DFT results

| Crystal | Space group | System | Functional | Remark | Result | experiment |
|---|---|---|---|---|---|---|
| Sr6ScAl(BO3)6 | R-3 | - | DFT-r2SCAN | - | B0 99 GPa | - |
| Li2Ba3Fe4As6 | Immm | - | DFT-r2SCAN | - | net magnetization 0.00 μB per atom | - |
| Ba3Sn2O5S2 | I4/mmm | - | DD-RSH-CAM with spin-orbit coupling | - | theoretical DD-RSH-CAM minimum direct gap minus fundamental gap 0.00 eV | - |
| Sn2SeS | R3m | - | DFT-HSE06 | - | net magnetization 0.00 μB per atom | - |
| NaCaSi4 | R-3m | - | DFT-r2SCAN | - | modulus of rigidity 35 GPa; elastic modulus (E) 87 GPa | - |
| LiTe2 | I4/mmm | - | r2SCAN+rVV10, harmonic | - | min ω_opt(Γ) (r2SCAN, < 0 if imaginary) 17 cm⁻¹; max. phonon frequency at q = 0 (r2SCAN, without NAC) 235 cm⁻¹; lowest r2SCAN vibrational frequency among modes that double the unit cell (negative for an imaginary mode) -11 cm⁻¹; largest imaginary phonon frequency from dispersion-corrected r2SCAN (given as negative, 0 if none) -56 cm⁻¹; phonon cutoff frequency from r2SCAN 267 cm⁻¹ | - |
| Mg2FeNb2O8 | C2/c | - | DFT-HSE06 | - | κ-weighted median phonon MFP (HSE06, BTE, 300 K) 16.7 nm; four-phonon scattering rate normalized to the total rate for heat-carrying phonons at 300 K (BTE at the HSE06 level) 5.7 % | - |
| (110) Ag2SiTe3 surface | Cc | - | DFT-r2SCAN | - | surface energy per unit area 0.25 J/m2 | - |
| Mg3GeTe4 | R-3m | - | r2SCAN+rVV10 | - | modulus of rigidity 28 GPa; elastic modulus (E) 72 GPa | - |
| LiAlB4 | P6/mmm | - | G0W0@r2SCAN | - | hot-electron lifetime at 2 eV (G0W0) 7.8 fs; electron IMFP at 2 eV (G0W0) 9.4 nm; electron IMFP at 5 eV (G0W0) 2.8 nm; hot-hole lifetime at 2 eV (G0W0) 5.1 fs; hole IMFP at 2 eV (G0W0) 4.3 nm | - |
| SrIn2P2 | P63/mmc | - | r2SCAN+rVV10 | - | net magnetization 0.00 μB per atom | - |
| Mg2HgZnTe4 | I-4 | - | DD-r2SCANH with spin-orbit coupling | - | theoretical band-gap energy 2.22 eV | - |
| Ti4In2CN | P-3m1 | spin-orbit: if heavy | DFT-r2SCAN | - | r2SCAN resistivity of a square wire of width 8 nm at 300 K, including any spin-orbit correction 34.8 μΩ cm | - |
| (013) TaNiOs surface | Pnma | non-spin-polarized | DFT-r2SCAN | - | work function 4.93 eV | - |
| VBe2C2 | P63/mmc | - | DFT-r2SCAN | the magnetic order is undecided | maximum local magnetic moment 0.61 μB; magnetic polarization J 0.24 T; Fermi-level spin polarization magnitude 48 %; energy advantage of parallel spin alignment over the best alternative arrangement 7.7 meV per magnetic atom | - |
| bismuth sesquioxide | C2/c | - | r2SCAN+rVV10 | - | B0 38 GPa | Bi2O3 (alpha, monoclinic, P21/c): bulk modulus = 85.4 GPa (powder, 300 K, high-pressure synchrotron XRD) |